Computed values

We ran r²SCAN on rhombohedral CMoW in R3m, No. 160 and found that its compression modulus is 316 GPa.

We ran DFT-LDA on cubic C4Hf3Nb in Pm-3m, No. 221 and found that its compression modulus is 285 GPa.

We ran GGA-PBEsol on YGaN2 in P-4m2 (-0.75% biaxial strain in the (110) plane) and found that its compression modulus is 140 GPa.

As measured, Cd (P63/mmc) has a bulk modulus of 47.7 GPa. When hcp Cd in P63/mmc is calculated with GGA-PBEsol, the compression modulus is 59 GPa.

When NaBr (Fm-3m) is measured, the bulk modulus is 20.6 GPa. We ran GGA-PBEsol on rock-salt sodium bromide and found that its compression modulus is 22 GPa.

As measured, Be (hcp, P63/mmc) at ambient pressure has a bulk modulus of 114 GPa (single crystal, 300 K, single-crystal XRD under compression). We ran GGA-PBEsol on hexagonal beryllium in P63/mmc, No. 194 (at 4.5 GPa) and found that its compression modulus is 139 GPa.

We ran GGA-PBEsol on CsRb3H4 in Pm-3m and found that its compression modulus is 12 GPa.

When InAl2N3 in P3m1 (+1.5% biaxial strain in the (0001) plane) is calculated with GGA-PBEsol, the compression modulus is 158 GPa.

In the lab, SrCl2 (Fm-3m) at ambient pressure shows a bulk modulus of 36.2 GPa. When fluorite-type strontium chloride (at 0.5 GPa) is calculated with GGA-PBEsol, the compression modulus is 41 GPa.

We ran GGA-PBEsol on WMoN2 in P3m1 and found that its compression modulus is 301 GPa.

Experiment gives ZnS (F-43m) a bulk modulus of 78 GPa (cubic, polycrystal, 293 K, isotropic average from single-crystal data). We ran GGA-PBEsol on zinc-blende ZnS and found that its compression modulus is 79 GPa.

We ran GGA-PBEsol on hexagonal CuNb in P63/mmc, No. 194 and found that its compression modulus is 167 GPa.

When AlB2-type YB2 in P6/mmm is calculated with r²SCAN, the compression modulus is 167 GPa.

In the lab, CaSe (Fm-3m) shows a bulk modulus of 51 GPa (equation of state). We ran DFT-LDA on rock-salt calcium selenide and found that its compression modulus is 58 GPa.

Measurements on CuBr (F-43m) find a bulk modulus of 36.6 GPa (powder, high-pressure neutron diffraction). When gamma-copper(I) bromide is calculated with GGA-PBEsol, the compression modulus is 54 GPa.

When CaGaSiH in P3m1 is calculated with GGA-PBEsol, the compression modulus is 60 GPa.

Measurements on Ir (Fm-3m) find a bulk modulus of 355 GPa (fcc, 300 K). We ran r²SCAN on iridium and found that its compression modulus is 379 GPa.

When tetragonal lanthanum nickel borocarbide in I4/mmm, No. 139 is calculated with GGA-PBEsol, the compression modulus is 181 GPa.

When hexagonal Co6NbW in P-6m2, No. 187 is calculated with r²SCAN, the compression modulus is 285 GPa.

When HgTe (4-coordinated) is measured, the bulk modulus is 42.3 GPa. We ran GGA-PBEsol on wurtzite mercury telluride and found that its compression modulus is 42 GPa.

When rhombohedral HgO2Pb in R-3m, No. 166 is calculated with GGA-PBEsol, the compression modulus is 61 GPa.

We ran PET-OMAD-S (machine-learned potential) on NaLi3H4 in Pm-3m and found that its compression modulus is 39 GPa.

When CaAl2Ga2 in P-3m1 is calculated with PET-OMAD-S (machine-learned potential), the compression modulus is 47 GPa.

In the lab, unstrained AlN (wurtzite, P63mc) shows a bulk modulus of 208 GPa. When aluminum nitride (-1.2% uniaxial strain along [1-100]) is calculated with GGA-PBEsol, the compression modulus is 207 GPa.

When rhombohedral BeSeTeZn in R3m, No. 160 (-1% biaxial strain in the (0001) plane) is calculated with GGA-PBEsol, the compression modulus is 67 GPa.

We ran GGA-PBEsol on cubic AsCa3Ge in Pm-3m, No. 221 and found that its compression modulus is 35 GPa.

When LiNbO3-type lithium osmate in R3c, No. 161 is calculated with PET-OMAD-S (machine-learned potential), the compression modulus is 157 GPa.

We ran GGA-PBEsol on ScInN2 in P-4m2 and found that its compression modulus is 141 GPa.

We ran GGA-PBEsol on half-Heusler CuMgSb and found that its compression modulus is 75 GPa.

When Al4P3As in P-4m2 is calculated with GFN1-xTB (tight binding), the compression modulus is 70 GPa.

Experimentally, AgBr (rock salt, Fm-3m) at ambient pressure has a bulk modulus of 40.6 GPa (298 K, adiabatic, ultrasonic pulse). When rock-salt silver bromide (at 2 GPa) is calculated with GGA-PBEsol, the compression modulus is 63 GPa.

Experiment gives unstrained PbTiO3 (P4mm) a bulk modulus of 81.56 GPa. When tetragonal lead titanate (-2% biaxial strain in the (001) plane) is calculated with GGA-PBEsol, the compression modulus is 74 GPa.